Simulation summary

AlNi, (110) slab, ≈8-Å-thick layer by revPBE => calculated band gap Eg 0.00 eV
β-quartz GeO2 (space group P6222) by PBE => V/N 16.8 Å³ per atom [expt.: GeO2 (P42/mnm): volume = 9.22 Å³/atom (diffraction)]
HgCdS2(11-20) (space group P3m1), t_film = 6.3 Å by HSE06@PBE => ionisation energy 6.59 eV
In2SeS (space group Pmn21) by PET-OMat-S (machine-learned potential) => bulk modulus B 17 GPa